rhombohedral GeSe [R3m]; GGA-PBEsol; bulk elastic modulus: 50 GPa [expt.: GeSe (Pnma): bulk modulus = 37.9 GPa]
SrPbZr2O6 [Pmm2]; GGA-PBEsol (remark: doubtful); hole conductivity effective mass (directional harmonic mean): 1.843 m0
Ag7Cu3Pd2Sn4 [Pm], -1.2% [001] uniaxial strain; SCAN; near-Fermi-level density of states (DOS, window half-width ≈ 0.4 eV): 0.296 states/eV per atom
CoRu7 [P4/mmm]; DFT-LDA; near-Fermi-level density of states (DOS, window half-width ≈ 0.2 eV): 1.118 states/eV per atom